Computed values

At the AM05 level, HfV5 [Cmmm] (on the lattice of NbV5) shows a density of states within about 0.2 eV of the Fermi energy of 1.654 states/eV per atom. At the r²SCAN level, TaPtIn [F-43m] shows a volumetric mass density of 13.49 g/cm^3, a mean NN distance of 2.697 Å, an a of 6.229 Å and an average nearest-neighbor distance at the 4-coordinate In site of 2.697 Å. At the SevenNet-0 (machine-learned potential) level, Sn4Cu2In [R-3m] shows a stiffness matrix element C44 of 14.88 GPa, a ν (Hill average) of 0.401, a vL (polycrystal) of 2.915 km/s, an aggregate shear-wave velocity VS of 1.185 km/s and a θD from elastic constants of 138.8 K. As measured, Mg2SiO4 (Fd-3m) has a highest zone-centre phonon of 834 cm⁻¹ (Raman). At the GGA-PBEsol level, Mg2SiO4 [Cmc2_1] (remark: without LO-TO splitting) shows a highest-frequency Γ mode without LO–TO splitting of 875 cm-1. When unstrained ZnO (P63mc) is measured, the volume is 11.90 Å³/atom (293 K, diffraction). According to r²SCAN, B4 ZnO (-1% uniaxial strain along [11-20]) has an average volume per atom of 11.8 Å³ per atom. At the PET-OMat-S+D3(BJ) (machine-learned potential) level, GaLiC [F-43m] shows an average volume per atom of 9.9 Å³ per atom. As measured, Mg0.5Zn0.5O (alloy, P63mc) has a band gap of 4.5 eV (film). At the HSE level, ordered Mg0.5Zn0.5O [R3m] (+3.6% biaxial strain in the (10-10) plane) shows a computed band-gap energy of 2.99 eV. At the r2SCAN+D4 level, BaCa2SeO6 [R-3] (+2% biaxial strain in the (0001) plane) shows an average electronic part of the relative permittivity of 3.554, a long-wavelength index of refraction (isotropic average) of 1.885 and an optical anisotropy Δn (ne − no) of -0.015. At the EAM (force field) level, Ag5W [R32] shows a stiffness matrix element C44 of 28.89 GPa, a ν (Hill average) of 0.354, a vL (polycrystal) of 3.717 km/s, an aggregate shear-wave velocity VS of 1.768 km/s and a θD from elastic constants of 229.0 K. According to r²SCAN, BiLi2Cs [Pmmn] has an average volume per atom of 33.8 Å³ per atom. At the r²SCAN level, Al4ZnCa [F-43m] (on the lattice of CaMgAl4) shows a mean NN distance of 2.922 Å and an average nearest-neighbor distance at the 16-coordinate Zn site of 3.278 Å. At the r²SCAN level, GaIn2Ag3S6 [C2/m] (remark: doubtful) shows a hole eff. mass (directional harmonic avg.) of 0.748 m_e.